Tantalum on the niobium site in TiNbN$_2$ (No. 141) (doped with 25% tantalum) was studied in DFT-r2SCAN, where its density of electronic states g(E) within roughly 0.4 eV on either side of the Fermi level equals 0.454 states/eV per atom.
Within PET-OMat-S (machine-learned potential), In$_4$Al$_4$As$_3$PBi$_4$ (No. 44) is found to have an atomic volume of 30.8 Å³ per atom.
Within DFT-PBEsol, a neutral nitrogen vacancy (next to 2 Hf, 3 Ti and 1 Zr) in HfZrTi$_2$N$_4$ (No. 119) (relative to the pure elements, supercell of 32 atoms) (remark: doubtful: it includes the strain energy of another functional's geometry) is found to have a ΔE$_f$ of 3.77 eV.
A (111) slab of cubic diamond (C) (d$_{slab}$ = 8.2 Å, hydrogen termination) was studied in rSCAN, where its ionization potential (IP) equals 3.80 eV.
Within r2SCAN+SOC, the (0001) surface of Mg3Sn (P63/mmc) (12.9 Å film) (remark: doubtful) is found to have a density of electronic states g(E) within roughly 0.2 eV on either side of the Fermi level of 0.378 states/eV per atom.
LaGd$_3$Pt$_4$Bi$_4$ (No. 215) was studied in SevenNet-0+D3(BJ) (machine-learned potential), where its isotropic shear modulus μ (Hill approximation) equals 25.75 GPa, its E$_{VRH}$ equals 70.56 GPa, its highest Γ-point phonon frequency of the simulation cell equals 144.2 1/cm, its formation energy referenced to the F$\bar{4}$3m phases of GdPtBi and LaPtBi equals 3.110 meV/atom, its Poisson's ratio (Hill) equals 0.370 and its polycrystalline longitudinal elastic wave velocity v$_l$ equals 3.216 km/s.
The (10-10) surface of TaNb2C3 (P-3m1) (8.2 Å film) was studied in r2SCAN+rVV10, where its vacuum work function equals 4.15 eV.
Within PET-OMat-S (machine-learned potential), a neutral sulfur vacancy (site 1 of 4) in NbMo$_3$S$_8$ (No. 187) (relative to the pure elements, supercell of 36 atoms) (remark: doubtful: it includes the strain energy of another functional's geometry) is found to have a ΔE$_f$ of 2.76 eV.
Antimony on the tellurium site in PtSeTe (No. 156) (doped with 25% antimony) was studied in DFT-r2SCAN, where its density of electronic states g(E) within roughly 0.4 eV on either side of the Fermi level equals 0.234 states/eV per atom.
Carbon on the nitrogen site in HfTiN$_2$ (No. 164) (doped with 5.56% carbon) was studied in LAK, where its density of electronic states g(E) within roughly 0.4 eV on either side of the Fermi level equals 0.325 states/eV per atom.
Within PBE+D3(BJ), a 2D form of beta-HfNBr (1-layer-thick film) is found to have a ⟨d$_{NN}$⟩ of 2.372 Å, a thickness d from the bottommost to the topmost atom of 6.548 Å and a unit-cell parameter a of 3.600 Å.
The (110) surface of zinc-blende GaP (F-43m) (9.6 Å film) was studied in PET-OMAD-S (machine-learned potential), where its E$_{surf}$ equals 0.88 J m-2. In experiments on it, the surface energy is 1.9 J/m² (zinc-blende, (110) face).
The (001) surface of NaO3Br (P213) (6.7 Å film) was studied in DFT-PBEsol, where its E$_{surf}$ equals 0.19 J m-2.
Within PET-OMat-S (machine-learned potential), RuCo4 (C2/m) is found to have a bulk modulus B$_0$ of 161 GPa.
Within DFT-PBE, neutral oxygen at an interstitial site in HfZrCN (No. 160) (cell size N$_{atoms}$ = 28) is found to have a greatest distance moved by any host atom of 0.284 Å.
Within Stillinger-Weber (force field), Zn$_3$CdTeSe$_3$ (No. 160) is found to have a bulk modulus B$_0$ of 65 GPa.
Within PW91, Sn$_2$TeS$_2$Se (No. 8) is found to have a density of electronic states g(E) within roughly 0.4 eV on either side of the Fermi level of 0.174 states/eV per atom.
Within PBE+D3(BJ), the GaAl$_4$P$_5$(11$\bar{2}$0) surface (No. 160) (3.9-Å-thick slab) is found to have an ionization potential (IP) of 6.07 eV.
Within vdW-DF-cx, monoclinic ZrO2 (P21/c) is found to have a calculated minimum vertical band gap of 3.642 eV. As measured, ZrO2 (P21/c) has a smallest direct gap of 5.3 eV (monoclinic, electron energy loss spectroscopy).
Hf$_6$ZrTiO$_{16}$ (No. 38) was studied in DFT-PBE (remark: doubtful: it includes the strain energy of another functional's geometry), where its formation energy equals -3.34 eV atom⁻¹.
Within rVV10, a neutral V interstitial in NbVMo2S8 (P-6m2) (36-atom cell) is found to have a greatest distance moved by any host atom of 1.421 Å.
The (001) surface of RbBSe3 (P21/c) (8.9 Å film) was studied in DFT-PBEsol, where its ionization potential (IP) equals 4.61 eV.
A neutral oxygen vacancy (site 3 of 4) in SnSiO$_4$ (No. 7) (relative to the pure elements, supercell of 24 atoms) was studied in DFT-r2SCAN, where its ΔE$_f$ equals 3.65 eV.
Within DFT-PBE, the HfTiO$_4$(100) surface (No. 51) (7.8-Å-thick slab) is found to have an electron affinity (EA) of 4.28 eV.